formula & symmetry & case & method & remark & result & experiment \\
\hline
MoVS$_{3}$ & No. 11 & - & r2SCAN meta-GGA & - & volume 16.8 Å³ per atom & - \\
ilmenite cadmium titanate & - & - & r2SCAN meta-GGA & without LO-TO splitting & top optical phonon 693 cm⁻¹ & highest zone-centre phonon = 694 cm⁻¹ (powder, Raman spectroscopy) \\
Al$_{2}$CuLi$_{2}$ & No. 141 & - & DFT (PBE) & - & net moment 0.00 μB per atom & - \\
Zr6RuPb2 & P-62m & - & isotropic Eliashberg theory in PBEsol & - & superconducting temperature by isotropic Eliashberg theory 6.1 K & - \\
Ag$_{2}$LuLaTe$_{4}$ & No. 35 & - & r2SCAN+rVV10 & - & volume 30.4 Å³ per atom & - \\
portlandite calcium hydroxide & - & - & the Bethe-Salpeter equation (on r2SCAN's bands) & - & binding energy of the lowest singlet exciton by the Bethe-Salpeter equation 0.940 eV; height of the first bright exciton above the lowest singlet 0.000 meV; separation of the lowest singlet from the first that isn't dark 0.000 meV; total oscillator strength of the first bright exciton 5.40 per nm³; best-polarised oscillator strength of the first bright exciton 8.1 per nm³; height of the lowest singlet exciton above the lowest triplet 196.8 meV & - \\
CdCN$_{2}$ (cadmium cyanamide) & No. 160 & - & r2SCAN meta-GGA & - & net moment 0.00 μB per atom & - \\
KTlTe3 & Imm2 & gap: own, wavelength: 2000, thickness: 500 & r2SCAN+rVV10 with independent particles and r2SCAN+rVV10's gap, at long wavelengths & - & long-wave refractive index by independent particles 4.09; long-wave birefringence by independent particles 1.964 & - \\
WAlB (tungsten aluminum boride) & No. 63 & - & r2SCAN meta-GGA & - & volume 11.5 Å³ per atom & - \\
LuNbO$_{4}$ (lutetium niobate) & No. 141 & - & r2SCAN meta-GGA & - & net moment 0.00 μB per atom & - \\
SO3 & P21/c & - & r2SCAN+D4 & - & density 2.56 g/cm³; energy above competing phases -198 meV/atom & density = 2.42 g/cm³ (asbestos-like form) \\
inverse spinel nickel aluminate & No. 74 & - & r2SCAN+U & - & volume 9.4 Å³ per atom & - \\